Simulation summary

crystal, symmetry, method, remark, highest Γ-point phonon frequency [cm⁻¹], experimental value
trigonal rubidium sodium tungsten oxide (Rb3NaW2O8), P-3m1, DFT (r2SCAN), without LO-TO splitting, 949, -
orthorhombic GaGeTe3, Cmc21, r²SCAN+rVV10, has imaginary modes; without LO-TO splitting, 230, -
InPS4, C2/m, r²SCAN+rVV10, without LO-TO splitting, 576, -
orthorhombic cesium calcium aluminum fluoride (CsCaAlF6), Imma, DFT (r2SCAN), has imaginary modes; without LO-TO splitting, 630, -
triclinic BaIn(BF4)F2, P1, r²SCAN+rVV10, without LO-TO splitting, 1106, -
BaCu3InS4, Ama2, DFT (r2SCAN), without LO-TO splitting, 337, -
orthorhombic Cu3NbTe2S2, Cmm2, DFT (r2SCAN), without LO-TO splitting, 418, -
tetragonal AgIn2AsSe2, I-4m2, r²SCAN+rVV10, without LO-TO splitting, 223, -
Er2Y5Pd2Te2, Imm2, DFT (r2SCAN), without LO-TO splitting, 162, -
hexagonal Pd-Bi compound PdBi, P63/mmc, DFT (r2SCAN), without LO-TO splitting, 170, -
beta-YF3-type GdF3, -, DFT (r2SCAN), without LO-TO splitting, 495, -
monoclinic CaMo3(BO3)4, C2, r²SCAN+U, without LO-TO splitting, 1361, -
C16H12MnN8, C2/c, r²SCAN+rVV10, without LO-TO splitting, 3193, -
rhombohedral ZnInPS, R3m, DFT (r2SCAN), without LO-TO splitting, 345, -
tetragonal silver mercury aluminum telluride (AgHg2AlTe4), I-42m, r²SCAN+rVV10, without LO-TO splitting, 301, -
tetragonal BaZrSeS2, P4/mmm, r²SCAN+rVV10, has imaginary modes; without LO-TO splitting, 325, -
C4H5LiO6, P21, r²SCAN+rVV10, without LO-TO splitting, 3454, -
La2(SeO4)3, R-3c, DFT (r2SCAN), without LO-TO splitting, 972, -
hexagonal Nd-Ni-Al compound NdNiAl, P-62m, DFT (r2SCAN), without LO-TO splitting, 320, -
rhombohedral mercury cadmium sulfide (HgCd4S5), R3m, r²SCAN+rVV10, without LO-TO splitting, 299, -
Mg2CoTa2O8, C2/c, r²SCAN+U, without LO-TO splitting, 863, -
cubic NaClO3, -, DFT (r2SCAN), without LO-TO splitting, 992, highest zone-centre phonon = 984 cm⁻¹ (Raman)
BaSrTaN3, C2/c, DFT (r2SCAN), has imaginary modes; without LO-TO splitting, 774, -
monoclinic potassium dysprosium chloride (KDy2Cl7), P21/c, r²SCAN+rVV10, without LO-TO splitting, 279, -
orthorhombic Zn2NCl, Pna21, DFT (r2SCAN), has imaginary modes; without LO-TO splitting, 726, -
orthorhombic KGa(SeO3)2, Pnma, DFT (r2SCAN), without LO-TO splitting, 848, -
triclinic strontium vanadium oxide (SrV4O10), P-1, r²SCAN+U, without LO-TO splitting, 1029, -
monoclinic calcium bismuth sulfide (CaBi4S7), Cm, r²SCAN+rVV10, without LO-TO splitting, 301, -
monoclinic ScOI, C2/m, r²SCAN+rVV10, without LO-TO splitting, 570, -
rhombohedral barium calcium iridium oxide (Ba3CaIrO6), R-3c, PBEsol+U, without LO-TO splitting, 578, -
η-MgZn2, -, DFT (r2SCAN), without LO-TO splitting, 269, -
wurtzite LiBr, P63mc, DFT (r2SCAN), without LO-TO splitting, 340, "LiBr (Fm-3m): highest zone-centre phonon = 170 cm⁻¹ (film, far-infrared transmission)"